According to DFT (PBEsol), the Mg₂CdZn₂Te₅ (010) surface (Imm2, no. 44) (8.9 Å thick film) has an ionization potential of 5.46 eV.

According to DFT (r2SCAN), a 2D sheet of ordered W₀.₅Mo₀.₅O₃ (Pm, no. 6) (1L) (remark: doubtful) has an ionization potential of 8.56 eV.

At the DFT (PBE) level, the phenacite-type trigermanium tetranitride (0001) surface (7.8 Å thick film) shows an ionization potential of 5.93 eV.

At the optB86b-vdW level, a 2D sheet of ordered GeS₀.₅Se₀.₅ (Pmc2₁, no. 26) (2L) shows an ionization potential of 4.85 eV. Experimentally, GeS0.5Se0.5 (alloy, Pnma) has an ionisation energy of 5.6 eV (XPS).

According to DFT (PBE), the 2H-zinc monoselenide (101̄0) surface (10.5 Å thick film) has an ionization potential of 5.69 eV. Experiment gives ZnSe (F-43m) an ionisation energy of 6.82 eV (vacuum-cleaved surface).

At the HSE06@PBE level, the (110) surface of zinc-blende AlAs (F-43m) (16.2 Å film) shows an ionization potential of 5.73 eV. When AlAs (F-43m) is measured, the ionisation energy is 6 eV.

According to HSE06@PBE, the (110) surface plane of silver aluminum ditelluride (AgAlTe₂) (I4̄2d, no. 122) (8.8 Å thick film) has an ionization potential of 5.81 eV.

According to DFT-LDA, the YAgSe₂ (112̄0) surface (P3m1, no. 156) (8.3 Å thick film) has an ionization potential of 5.38 eV.